BaZr(BO3)2 in R-3c
functional: r2SCAN+rVV10
mean atomic volume: 13.0 Å3/atom
measured: BaZr(BO3)2 (R3c): volume 13.07 Å³/atom (diffraction)

Mg2Sc2Te5 in R3m
functional: r2SCAN+rVV10
calculated density: 4.76 g/cm3
signed distance to the hull of all other phases (positive above): 24 meV per atom
crystal binding energy relative to isolated atoms: 3.97 eV per atom

YZrNi2Si2 in P-6m2
functional: r2SCAN
E_form: -0.87 eV per atom

(3 1 1)-oriented AsTeBr surface in F-43m
functional: r2SCAN+rVV10
E_surf: 0.28 J/m2

Al4SiC4 in Pnma
functional: r2SCAN
E_form: -0.20 eV per atom

(1 0 1)-oriented SrBeI4 surface in I4_1/a
functional: r2SCAN
E_surf: 0.12 J/m2

Co2Pd5Pt2Sn in Cmmm
functional: r2SCAN
mean atomic volume: 14.9 Å3/atom

MgCu2-type YNi2
functional: the RPA on formation and cohesion (on r2SCAN's orbitals)
random-phase-approximation (RPA) formation energy: -0.38 eV per atom
atomisation energy per atom within the random phase approximation (RPA): 4.64 eV per atom

Ba2Sr2BeO5 in P21/m
functional: r2SCAN
E_form: -2.83 eV per atom

PtCu2P2 in Cmmm
functional: r2SCAN+rVV10
mean atomic volume: 16.2 Å3/atom

Cr2SnTe5 in C2/m
functional: r2SCAN+rVV10
mean atomic volume: 27.5 Å3/atom

rock-salt ScN
functional: r2SCAN
E_form: -2.18 eV per atom
measured: formation enthalpy -68 kcal/mol (298 K)

BeSe in P6_3/mmc
functional: diffusion Monte Carlo on cohesion (with LDA's fixed nodes, against r2SCAN)
ΔE_coh (DMC − DFT): -0.18 eV per atom

NiPd6B in R-3
functional: r2SCAN
calculated density: 10.68 g/cm3
crystal binding energy relative to isolated atoms: 4.56 eV per atom
D(E_F): 0.50 per eV per atom

cubic Si3N4
functional: diffusion Monte Carlo on cohesion (with LDA's fixed nodes, against r2SCAN)
ΔE_coh (DMC − DFT): 0.04 eV per atom

MgW2MoN6 in Cmcm
functional: HSE06
calculated band gap E_g: 0.00 eV

CuMgOF2 in P2/m
functional: r2SCAN
mean atomic volume: 10.7 Å3/atom

Y2Zn2O5 in P2_1/c
functional: r2SCAN
net magnetic moment μ: 0.00 μB/atom

Sc2B in P6_3/mmc, compare: mixture
functional: BEEF-vdW against the same mixture relaxed again
reaction energy for formation from competing phases with the BEEF-vdW functional: 21 meV per atom

VSi19CN29H10 in P1, start: r²SCAN
functional: derived from DFT (r2SCAN)
r²SCAN bandgap before the G₀W₀ correction: 0.84 eV

MnFe2CoPt4 in P4/mmm
functional: r2SCAN
calculated density: 14.95 g/cm3
signed distance to the hull of all other phases (positive above): 22 meV per atom
crystal binding energy relative to isolated atoms: 5.40 eV per atom
D(E_F): 0.45 per eV per atom

Cr2SiO4 in Fddd
functional: r2SCAN+U
E_form: -2.38 eV per atom

FeMoO3 in R-3
functional: r2SCAN+U
max. atomic moment: 3.82 μ_B
saturation magnetic polarisation J_s: 0.40 T
lowest energy among non-FM spin configurations, referenced to FM: -179 meV per magnetic atom

CoAuO2 in R-3m
functional: r2SCAN
calculated density: 10.92 g/cm3
signed distance to the hull of all other phases (positive above): -69 meV per atom
crystal binding energy relative to isolated atoms: 4.38 eV per atom